Simulation summary

Li3Ca4Zn5 (P-6m2) | DFT (r2SCAN) | volume 21.6 A^3/atom
K2PtF6 (P-3m1) | hybrid DFT (HSE06) | volume 15.5 A^3/atom; vs observed: volume = 14.81 Å³/atom (diffraction)
CdSc2HfO6 (R3) | DFT (r2SCAN) | volume 12.3 A^3/atom
Y2Re2Si2B (I4/mmm) | DFT (r2SCAN) | volume 17.8 A^3/atom
Rb2ZnO2 (I4/mmm) | DFT-PBE | volume 24.2 A^3/atom; vs observed: Rb2ZnO2 (P21/c): volume = 21.15 Å³/atom (diffraction)
NaAlSi2O6 (P2) | DFT (r2SCAN) | volume 14.0 A^3/atom; vs observed: NaAlSi2O6 (C2/c): volume = 10.03 Å³/atom (diffraction)
K2ZnTe2 (I4/mmm) | DFT (r2SCAN) | volume 62.4 A^3/atom
Co3O4 (Fdd2) | r²SCAN+U | volume 12.0 A^3/atom; vs observed: Co3O4 (Fd-3m): volume = 9.37 Å³/atom (diffraction)
CuTcO4 (I-4) | DFT (r2SCAN) | volume 20.0 A^3/atom
V2B2As (P6_3/mmc) | DFT-PBE | volume 10.5 A^3/atom
Ca4LaSb4 (P6_322) | DFT-PBE | volume 31.2 A^3/atom
K2BiBr6 (P2_1/c) | r²SCAN+rVV10 | volume 33.4 A^3/atom
NiFeOF3 (Amm2) | DFT-PBE | volume 11.4 A^3/atom
LiSrNpN3 (Cmcm) | DFT (r2SCAN) | volume 13.7 A^3/atom
Al5C3N (R-3m), no spin | DFT (r2SCAN) | volume 11.3 A^3/atom; vs observed: Al5C3N (P63mc): volume = 11.22 Å³/atom (diffraction)
KGd4N4F (I4/m) | DFT (r2SCAN) | volume 16.2 A^3/atom